Calculated properties

SbPOCl8 [Pnma], at 1.5 GPa by N12-SX → calculated band-gap energy 3.34 eV
ordered Ta0.5Nb0.5 [P4/mmm] by DFT-PBEsol → calculated band-gap energy 0.00 eV
FeSbO4 (iron(III) antimonate) [I41md], spins alternating (001) planes by DFT (LDA) (remark: doubtful: it includes the strain energy of another functional's geometry) → energy difference E − E(FM start) 108.6 meV per Fe atom
MoPt2Se3Te3 [P3m1] by r2SCAN+rVV10 → average volume per atom 23.7 Å^3/atom
RbCrTe2 [C2/c] by DFT-r2SCAN → formation energy -0.64 eV per atom
Co4CuSe8 [F-43m], +0.5% biaxial strain in the (111) plane by DFT-r2SCAN → cell length a 9.891 Å, density ρ 6.390 g cm⁻³, average nearest-neighbor distance 2.344 Å, shortest Se–neighbor distance in the first coordination shell 2.338 Å, largest Se–ligand distance in the first coordination shell 2.394 Å, strain perpendicular to the (111) plane -0.562 %
BaPb4Se5 [Immm] by DFT-PBEsol → calculated band-gap energy 0.90 eV
AuCu2Al [P4/mmm] by SCAN+rVV10 → average volume per atom 13.2 Å^3/atom
ZrIrCo [Imma], -0.5% biaxial strain in the (010) plane by DFT-PBEsol → average volume per atom 14.7 Å^3/atom
ordered Be2Hf0.25Ti0.75 [Fmmm], on the lattice of Be8HfZr3 by DFT (LDA) → electronic density of states near the Fermi level (within about 0.4 eV) 0.735 states/eV per atom
SrCo2O3 [Cmmm] by DFT (LDA) (remark: doubtful: it includes the strain energy of another functional's geometry) → formation energy -1.67 eV per atom
CH6BF4N3 [R3m], at 2 GPa by HSE06+D3 → average nearest-neighbor distance 1.158 Å, shortest B–neighbor distance in the first coordination shell 1.383 Å, largest B–ligand distance in the first coordination shell 1.406 Å
SnGeSi4N8 [Pm], -0.5% uniaxial strain along [100] by DFT-r2SCAN → cell length a 7.784 Å, b-axis lattice constant 3.015 Å, cell length c 7.911 Å, density ρ 4.255 g cm⁻³, average nearest-neighbor distance 1.757 Å, shortest Sn–neighbor distance in the first coordination shell 1.942 Å
Pd7Pb [Fm-3m], at 8 GPa by CHGNet 0.3.0 (machine-learned potential) → average volume per atom 15.5 Å^3/atom
RuPN [Cm] by LAK → electronic density of states near the Fermi level (within about 0.4 eV) 0.232 states/eV per atom
NbRuFeIn [F-43m], -1.5% biaxial strain in the (001) plane by vdW-DF → electronic density of states near the Fermi level (within about 0.2 eV) 0.280 states/eV per atom, average electron speed at the Fermi level 1.897 10⁵ m/s, strain-induced change in total energy 7.146 meV atom⁻¹, average in-plane normal stress (+ tensile, − compressive) -4.564 GPa
Hf3SbN [Pm-3m] by r2SCAN+rVV10 → average volume per atom 17.5 Å^3/atom
TiPt3Au2 [Cmmm] by HISS+SOC → calculated band-gap energy 0.00 eV
Li3CeSb2 [P-3m1] by MGGAC → largest atomic spin magnetic moment 1.062 μ_B, median energy of optical transitions 3.278 eV
C8H8I4 [P21/c] by HSE06+D3 → calculated band-gap energy 3.57 eV
Sr2CoN2O8 [C2/m] by DFT-HSE06 → average nearest-neighbor distance at the 4-coordinate Co site 1.978 Å
Pt5GeP [P4/mmm] by MACE-MPA-0 (machine-learned potential) → average volume per atom 15.6 Å^3/atom
CuGa2PSe2 [I-4m2] by DFT-HSE06 → calculated minimum vertical band gap 1.313 eV
chalcopyrite zinc germanium diarsenide, at 1 GPa by DFT-PBEsol → average volume per atom 22.1 Å^3/atom [experiment: ZnGeAs2 (I-42d) at ambient pressure: volume 22.40 Å³/atom (diffraction)]
Ge5SSe5Te4 [P3m1] by rev-vdW-DF2 → average volume per atom 24.2 Å^3/atom
PdAs2O6 (palladium(II) metaarsenate) [P-31m], -0.5% biaxial strain in the (10-10) plane by DFT-PBEsol → electronic density of states near the Fermi level (within about 0.2 eV) 0.436 states/eV per atom, strain-induced change in total energy 0.448 meV atom⁻¹, average in-plane normal stress (+ tensile, − compressive) -1.200 GPa
Ca2CdZnSe4 [I-42m] by vdW-DF2 → average volume per atom 32.9 Å^3/atom
Rb2SCl4Br2 [I4/mmm] by DFT-HSE06 → calculated minimum vertical band gap 2.920 eV, orientationally averaged effective hole mass (harmonic average) 1.496 m₀, G_VRH 6.41 GPa, Hill-averaged Young's modulus 16.14 GPa, C11 20.31 GPa, C12 5.02 GPa
MgCr5Se8 [F-43m] by DFT-PBEsol → average volume per atom 20.8 Å^3/atom
C14H8Fe2N6O4S4 [P-1], at 6 GPa by SCAN → magnetization M 0.05 μB per atom
URuGa5 [P4/mmm] by DFT-r2SCAN → average volume per atom 18.1 Å^3/atom
Na3VSe4 [Imm2], on the lattice of Ag3VSe4 by vdW-DF-cx → calculated band-gap energy 0.00 eV